Simulation summary

According to DFT-PBE, tetragonal lithium zinc antimonide (P4/nmm, no. 129) (+1.5% biaxial strain parallel to (100), zero out-of-plane strain) (remark: doubtful) has a N(E) within ~0.2 eV of EF of 0.079 states/eV per atom and an average in-plane stress (tensile positive) of 1.116 GPa.
At the PBE+D3(BJ) level, trigonal V2SSe3 (P3m1, no. 156) (biaxial ε∥ = +1%, (0001) plane) shows a N(E) within ~0.2 eV of EF of 0.385 states/eV per atom, a spin polarization around the Fermi energy of -37.25 %, a largest on-site spin moment of 0.835 Bohr magnetons, a ΔE vs. the undeformed cell of 1.829 meV per atom and an average in-plane stress (tensile positive) of 1.790 GPa.
At the vdW-DF-C09 level, α-AuO2F6 (remark: doubtful: the average over energy may be far from the value at the Fermi level itself, and can even change the other way) shows a N(E) within ~0.2 eV of EF of 0.940 states/eV per atom.
At the DFT-r2SCAN level, a 2D sheet of cupric oxide shows a N(E) within ~0.2 eV of EF of 0.419 states/eV per atom.
At the WC level, Heusler SnFeRu2 shows a N(E) within ~0.2 eV of EF of 0.588 states/eV per atom, a mean Fermi speed of 3.564 10⁵ m/s, a spin polarization around the Fermi energy of 58.89 % and a largest on-site spin moment of 3.081 Bohr magnetons. In experiments on it, the ordered moment is 3.16 μB (for Fe, 15 K, neutron powder diffraction).
According to optB86b-vdW, monoclinic Ta3Ge4Si2 (C2, no. 5) has a N(E) within ~0.2 eV of EF of 0.385 states/eV per atom.
According to WC, α-zirconium (P63/mmc, no. 194) has a N(E) within ~0.2 eV of EF of 1.028 states/eV per atom.
At the PW91 level, CsCl-type RuAl shows a N(E) within ~0.2 eV of EF of 0.743 states/eV per atom and a mean Fermi speed of 5.912 10⁵ m/s.
According to DFT (LDA), orthorhombic Al2TaSc (Pmn21, no. 31) (biaxial ε∥ = +2%, (001) plane) has a N(E) within ~0.2 eV of EF of 0.642 states/eV per atom.
At the DFT (LDA) level, trigonal Sn2In4Au3 (P-3m1, no. 164) (P-3m1 configuration, 33% heteroatomic pairs) shows a N(E) within ~0.2 eV of EF of 0.363 states/eV per atom.
At the DFT (LDA) level, trigonal chromium disulfide (P-3m1, no. 164) (under uniaxial strain of +2.4% in the [1-100] direction) shows a N(E) within ~0.2 eV of EF of 0.726 states/eV per atom, a mean Fermi speed of 2.450 10⁵ m/s, a spin polarization around the Fermi energy of 85.93 % and a largest on-site spin moment of 2.136 Bohr magnetons.
At the DFT-PBEsol level, AuCu3-type Pd3Mg shows a N(E) within ~0.2 eV of EF of 0.955 states/eV per atom, a Hill shear modulus of 47.95 GPa, a modulus of elasticity (Hill average) of 130.2 GPa, a C11 of 184.5 GPa, a C12 of 136.0 GPa and a C44 of 75.52 GPa.
According to DFT (LDA), orthorhombic AuCoHfLa (Amm2, no. 38) has a N(E) within ~0.2 eV of EF of 0.796 states/eV per atom and a mean Fermi speed of 3.437 10⁵ m/s.
According to DFT-PBE, cubic TiBiO3 (Pm-3m, no. 221) has a N(E) within ~0.2 eV of EF of 0.481 states/eV per atom.
According to DFT-PBE, hexagonal niobium phosphide (P63/mmc, no. 194) (starting from the wurtzite structure) (remark: doubtful: the k-mesh, or the interpolation on it, may be too coarse) has a N(E) within ~0.2 eV of EF of 0.528 states/eV per atom and a mean Fermi speed of 3.361 10⁵ m/s.
At the DFT-r2SCAN level, beta-lithium aluminide (+2% biaxial strain parallel to (111), zero out-of-plane strain) shows a N(E) within ~0.2 eV of EF of 0.138 states/eV per atom, a ΔE vs. the undeformed cell of 5.112 meV per atom and an average in-plane stress (tensile positive) of 2.480 GPa.